PET-OMat-S (machine-learned potential) gives WRuPtNi in I-4m2 an atomic volume of 14 A^3/atom. r²SCAN gives Sn3SSe2 in No. 15 an atomic volume of 26 A^3/atom. TPSS predicts that Sr2AuAs in No. 166 has an atomic volume of 32 A^3/atom. r²SCAN gives Cu8PdPt in No. 83 an atomic volume of 12 A^3/atom. HSE06+D3(BJ) predicts that InNH2 in No. 160 has an atomic volume of 13 A^3/atom. LDA gives InGa3Al2P2As4 in P1 an atomic volume of 22 A^3/atom. GGA-PBEsol predicts that HfSc3In4 in No. 139 has an atomic volume of 21 A^3/atom. r²SCAN gives β-hafnium molybdate in No. 15 (-1.5% uniaxial strain along [100]) an atomic volume of 13 A^3/atom. HSE predicts that LaInGaAl2 in No. 63 has an atomic volume of 22 A^3/atom. WC gives Ba2CdF6 in P-3m1 an atomic volume of 16 A^3/atom. As measured, unstrained TaPd3 (I4/mmm) has a volume of 15.01 Å³/atom (diffraction). GGA-PBEsol predicts that D022 TaPd3 (-1.5% biaxial strain in the (001) plane) has an atomic volume of 15 A^3/atom. When Li3NbO4 (C2/m) is measured, the volume is 9.48 Å³/atom (300 K, diffraction). PET-OMAD-S (machine-learned potential) predicts that lithium orthoniobate in No. 139 has an atomic volume of 9 A^3/atom.